Sc₂STeSe in P2/m, #10; r²SCAN+rVV10; density: 4.429 g/cm³; mean distance to the nearest neighbour: 2.667 Å; lattice constant a: 6.663 Å; lattice constant b: 3.856 Å; lattice constant c: 9.782 Å; β of the conventional cell: 101.4 °
CuAuHg₂ in P4/mmm, #123; r²SCAN; density: 15.20 g/cm³; mean distance to the nearest neighbour: 2.908 Å; mean distance from Au to its 12 nearest neighbours: 2.950 Å; mean distance from Hg to its 12 nearest neighbours: 2.950 Å
Bi₃AuCu₂Ca₆ in Immm, #71; r²SCAN; density: 6.160 g/cm³; mean distance to the nearest neighbour: 3.249 Å; lattice constant a: 5.325 Å; lattice constant b: 7.542 Å; lattice constant c: 15.99 Å; mean distance from Au to its 8 nearest neighbours: 3.256 Å
AlCaSi in I4₁md, #109; r²SCAN; density: 2.393 g/cm³; mean distance to the nearest neighbour: 2.696 Å; lattice constant a: 4.247 Å; lattice constant c: 14.64 Å; mean distance from the Ca site to its 12 nearest neighbours: 3.239 Å
HfNa₂Cs₂Se₃S in P1, #1; r²SCAN; density: 3.714 g/cm³; mean distance to the nearest neighbour: 2.802 Å; lattice constant a: 6.881 Å; lattice constant b: 6.882 Å; lattice constant c: 7.894 Å; mean distance from the Na site to its 4 nearest neighbours: 2.866 Å
Zn₂IrCd in I-4m2, #119; r²SCAN; density: 11.97 g/cm³; mean distance to the nearest neighbour: 2.671 Å; lattice constant a: 3.777 Å; lattice constant c: 8.466 Å; mean distance from the Cd site to its 12 nearest neighbours: 2.781 Å
AlGa₃N₄ in P-43m, #215, (001)-plane biaxial strain: +0.8%; r²SCAN; density: 5.389 g/cm³; mean distance to the nearest neighbour: 1.919 Å; shortest distance from N to its first shell of neighbours: 1.896 Å; longest distance from N to its first shell of neighbours: 1.956 Å; strain normal to the (001) plane: -0.897 %
ZrLi₂RbKTe₄ in P2, #3; r²SCAN; density: 3.813 g/cm³; mean distance to the nearest neighbour: 3.001 Å; lattice constant a: 6.640 Å; lattice constant b: 6.618 Å; lattice constant c: 7.969 Å; β of the conventional cell: 113.0 °
NbTaCN in P-3m1, #164; r²SCAN; density: 11.01 g/cm³; mean distance to the nearest neighbour: 2.234 Å; lattice constant a: 3.020 Å; lattice constant c: 11.45 Å; mean distance from the Nb site to its 6 nearest neighbours: 2.282 Å
zinc-blende ZnS in F-43m, +3% uniaxial strain along [110]; r²SCAN; density: 4.094 g/cm³; mean distance to the nearest neighbour: 2.335 Å; shortest distance from S to its first shell of neighbours: 2.335 Å; longest distance from S to its first shell of neighbours: 2.350 Å; mean transverse strain: -0.902 %; vs experimental value: unstrained ZnS (α, cubic, F-43m): density 4.09 g/cm³ (293 K)
Cr2MoCo in Fm-3m; GGA-PBEsol (remark: doubtful); density: 8.845 g/cm³; mean distance to the nearest neighbour: 2.508 Å; lattice constant a: 5.793 Å; mean distance from the Co site to its 8 nearest neighbours: 2.508 Å
ZnAuLu₂ in Pm, #6; r²SCAN; density: 11.70 g/cm³; mean distance to the nearest neighbour: 2.884 Å; lattice constant a: 3.603 Å; lattice constant b: 4.534 Å; lattice constant c: 5.463 Å; β of the conventional cell: 103.2 °
scheelite-type yttrium orthovanadate; r²SCAN; density: 4.781 g/cm³; mean distance to the nearest neighbour: 1.827 Å; lattice constant a: 5.028 Å; lattice constant c: 11.20 Å; mean distance from the Y site to its 8 nearest neighbours: 2.368 Å; vs experimental value: a = 5.032, c = 11.233 Å (powder, synchrotron X-ray diffraction); YVO4 (I41/amd): density 4.22 g/cm³ (298 K)
AlYF₆ in Fm-3m, #225, (001)-plane biaxial strain: -3%; r²SCAN; density: 3.211 g/cm³; mean distance to the nearest neighbour: 1.813 Å; shortest distance from Al to its first shell of neighbours: 1.753 Å; longest distance from Al to its first shell of neighbours: 1.819 Å; strain normal to the (001) plane: 0.590 %
CdCs₂O₂ in I4/mmm, #139; r²SCAN; density: 4.770 g/cm³; mean distance to the nearest neighbour: 2.366 Å; lattice constant a: 4.391 Å; lattice constant c: 14.82 Å; mean distance from the Cs site to its 5 nearest neighbours: 3.109 Å
IrSbSe in Pmn2₁, #31; r²SCAN; density: 10.39 g/cm³; mean distance to the nearest neighbour: 2.551 Å; lattice constant a: 3.942 Å; lattice constant b: 5.120 Å; lattice constant c: 6.221 Å; mean distance from the Ir site to its 6 nearest neighbours: 2.578 Å; vs experimental value: IrSbSe (pyrite type, P213): density 11.04 g/cm³ (298 K, ordered, X-ray density)